Computed values

GaAlBP₃ (space group P3m1, no. 156), external pressure of 8 GPa by PET-MAD-S 1.6 (machine-learned potential) => mean lattice thermal conductivity at 300 K 55.18 W/(m K), lattice thermal conductivity across the c axis at 300 K 62.71 W/(m K), lattice thermal conductivity along the c axis at 300 K 40.13 W/(m K), mean lattice thermal conductivity at 300 K with a single isotope of each element 57.72 W/(m K)
MgPb₂S₂Se (space group Immm, no. 71) by LDA => energy of formation -0.83 eV/atom
W4Cu (space group I4/m) by PBEsol => lowest optical phonon at the zone centre (negative if imaginary) 130.3 cm⁻¹, resistivity from phonons at 300 K (in the basal plane) 40.42 μΩ cm, resistivity from phonons at 300 K (along c) 24.30 μΩ cm, electron-phonon coupling constant λ 0.776, electrons' mean free path at 300 K 3.210 nm
SnPtS₂Se₂ (space group C2/m, no. 12) by evGW@r²SCAN => calculated band gap 1.41 eV
Sn₂MoSiO₆ (space group R3, no. 146) by r²SCAN+rVV10 (remark: without LO-TO splitting) => top optical phonon 710 cm-1
Cd₂Hg₂ZnS₅ (space group I4̄m2, no. 119), -0.5% isotropic strain within the (001) plane by r2SCAN => lowest optical phonon at the zone centre (negative if imaginary) 23.75 cm⁻¹
ZnSiN₂ (space group R3̄m, no. 166), +1% uniaxial deformation along [112̄0], cell otherwise fixed by HSE06+BSE => refractive index at 589 nm with excitons 2.536; vs expt.: ZnSiN2 (Pna21): refractive index 2.179 (film, at 676.4 nm, in the basal plane, TE min guided mode, assumed to be n_x)
alpha-TiPt, [001] axis strained uniaxially by +3% by PET-OMat-S (machine-learned potential) (remark: without LO-TO splitting) => top optical phonon 239 cm-1
VWTiRu (space group F4̄3m, no. 216) by PET-OMAD-S (machine-learned potential) => shear modulus (Hill average) 84.58 GPa, Young's modulus (Hill average) 225.5 GPa, elastic constant C11 355.8 GPa, elastic constant C12 159.8 GPa, elastic constant C44 76.65 GPa, Poisson's ratio (Hill average) 0.333
Al₂PAsO₈ (space group Cmmm, no. 65) by LDA => mean electron mass 0.38 m_e
SiO₂ (space group Ibam, no. 72) by HSE06 => calculated smallest direct gap 7.818 eV; vs expt.: SiO2 (P42/mnm): optical gap 8.75 eV (single crystal, 290 K, optical absorption threshold)
Ag2RuBr6 (space group Fm-3m), on the lattice of K2RuBr6 by LDA => calculated band gap 0.00 eV
LaIr₂Ga₂ (space group I4/mmm, no. 139) by LDA (remark: doubtful: it includes the strain energy of another functional's geometry) => energy of formation -0.70 eV/atom
CdHgZn₆S₈ (space group P3m1, no. 156) by LDA (remark: doubtful: it includes the strain energy of another functional's geometry) => energy of formation -0.76 eV/atom
TaPt₂ (space group I4/mmm, no. 139) by HSE06 => bulk modulus 276 GPa
PbFe₂I₆ (space group C2/m, no. 12) by optB88-vdW => net moment 0.89 μB/atom
MgZn₅S₆ (space group P3m1, no. 156) by PBEsol (remark: without LO-TO splitting) => top optical phonon 399 cm-1
MoPt₃ (space group Pmmn, no. 59), -0.8% isotropic strain within the (100) plane by r2SCAN => density of states within about 0.2 eV of the Fermi level 0.640 states/eV per atom, energy relative to the unstrained cell 3.270 meV/atom, mean in-plane stress, positive in tension -4.438 GPa
Si₃C (space group P6₃mc, no. 186) by OFR2 => volume 14.8 Å³/atom
RuIr₅ (space group Cmmm, no. 65) by OFR2 => calculated band gap 0.00 eV
Ag₂In (space group Immm, no. 71) by r2SCAN => calculated band gap 0.00 eV
GaIn₃As₂BiSb (space group Cm, no. 8) by HSE06 => energy of formation -0.23 eV/atom
ZnB₂SiO₆ (space group R3̄, no. 148) by HSE06+BSE => binding energy of the lowest direct exciton 0.677 eV, energy of the lowest bright exciton 6.656 eV, refractive index at 589 nm with excitons 1.869
ordered Hg₀.₇₅Zn₀.₂₅S (space group I4̄2m, no. 121) by PET-MAD-S 1.6 (machine-learned potential) => energy of formation -0.42 eV/atom